Simulation summary

According to rVV10, monoclinic InGaS3 [P21/m, No. 11] has a bulk modulus B0 of 29 GPa.

At the DFT-PBEsol level, NbN [I41md] (+2.4% biaxial strain in the (001) plane) shows a cell volume per atom of 11.0 A^3/atom. In the lab, unstrained NbN (Fm-3m) shows a volume of 10.47 Å³/atom (diffraction).

According to BLYP, orthorhombic Hf5VPd4 [Cmmm, No. 65] has a magnetic moment per atom of 0.12 μB/atom.

At the MACE-MPA-0 (machine-learned potential) level, rhombohedral CsRbK2MgAs2 [R3m, No. 160] shows a lowest zone-center optical phonon frequency (negative if imaginary) of 29.36 cm^-1.

According to DFT-PBEsol, Ti2TaNbCu8 [C2/m] (+1% biaxial strain in the (010) plane) has a lowest zone-center optical phonon frequency (negative if imaginary) of 82.13 cm^-1.

At the r2SCAN+rVV10 level, RbPbTlBr6 [P312] (+0.75% biaxial strain in the (11-20) plane) shows a strain energy Es of 0.119 meV per atom and a ⟨σ∥⟩ (tension positive) of 0.065 GPa.

According to DFT (LDA), cubic PdIn2 [Fm-3m, No. 225] has a lowest zone-center optical phonon frequency (negative if imaginary) of 135.7 cm^-1.

At the rVV10 level, monoclinic Pt2S2SeTe [Pm, No. 6] (shear strain of +0.75% between the [010] and [100] directions) shows a D(E) averaged from about 0.2 eV below to about 0.2 eV above EF of 0.243 states/eV per atom, a strain energy Es of 0.116 meV per atom and a shear stress of 0.231 GPa.